With r2SCAN meta-GGA, we obtain for Cu3AuSn6 (R-3m) a cell length a of 4.400 Å, a c-axis lattice parameter of 38.45 Å, a crystal density of 8.498 g/cm3, a mean nearest-neighbour (NN) spacing of 2.723 Å, a distance from gold to the closest atom in its first coordination shell of 2.645 Å and a longest Au–neighbour distance in the first coordination sphere of 2.886 Å.
Calculations on YAg2Al2 (I4/mmm) with r2SCAN meta-GGA yield a formation energy per atom of -0.32 eV atom⁻¹.
Calculations on Cd2Zn2Hg2S3Se3 (P1) (P1 order with 56% unlike pairs) with MACE-MPA-0 (machine-learned potential) yield a mean atomic volume of 26.2 Å3/atom.
With HSE06 hybrid DFT, we obtain for Ag8In2SnPbSb4 (Cmmm) (remark: doubtful) a N(E) within ~0.4 eV of EF of 0.299 states/eV per atom.
With r2SCAN meta-GGA, we obtain for In2Ga3P4As (Cm) (-1% uniaxial strain along [100]) a mean atomic volume of 22.7 Å3/atom.
Calculations on MoNbGe2 (P-6m2) (at 5 GPa) with v2-sregTM yield a reflectivity at 589 nm of 41.38 %, an index of refraction n for 589 nm light of 2.654, a 589 nm extinction coefficient of 2.181, an index of refraction n for 193 nm light of 1.960 and a 193 nm extinction coefficient of 2.077.
Calculations on PbGe7 (P-4m2) with SCAN yield a N(E) within ~0.2 eV of EF of 0.057 states/eV per atom.
With GGA-PBEsol, we obtain for Ti3IrCo2 (P-3m1) a magnetic moment per atom of 0.39 Bohr magnetons per atom.
Calculations on NiCuAl2 (Imm2) with DFT-LDA yield a N(E) within ~0.2 eV of EF of 0.384 states/eV per atom and a mean Fermi speed of 6.537 10⁵ m/s.
In the lab, unstrained URhAl (P-62m) shows a band gap of 0 eV (a metal, no gap). Calculations on URhAl (P-62m) (+2.25% uniaxial strain along [0001]) with HSE06 hybrid DFT yield a calculated electronic band gap of 0.00 eV.
Calculations on Sr2PtAg (R3m) with GGA-PBEsol yield a N(E) within ~0.2 eV of EF of 0.624 states/eV per atom.
With rev-vdW-DF2, we obtain for C15H7Cl2N4O2 (P2_1/c) a conduction-band effective mass of 1.05 m_0.
Calculations on ZrSi3O8 (Cmmm) with GW (G0W0@r2SCAN) yield a calculated electronic band gap of 5.34 eV.
Experiment gives unstrained SnGa4S7 (Pc) a band gap of 3.1 eV. Calculations on SnGa4S7 (Pc) (+2% biaxial strain in the (001) plane) with HLE17 yield a calculated minimum direct energy gap of 2.742 eV.
Calculations on In2Al4As5P (P3m1) (on the lattice of Ga2Al4As5P) with r2SCAN meta-GGA yield a Hill shear modulus of 37.70 GPa, a VRH-averaged elastic modulus E of 100.1 GPa, an elastic constant C11 of 151.3 GPa, an elastic constant C12 of 75.64 GPa and an elastic constant C13 of 59.12 GPa.
With r2SCAN meta-GGA, we obtain for CaMn2O5 (Pmmn) (+3% uniaxial strain along [001], other dimensions held) (remark: doubtful) a calculated minimum direct energy gap of 1.019 eV.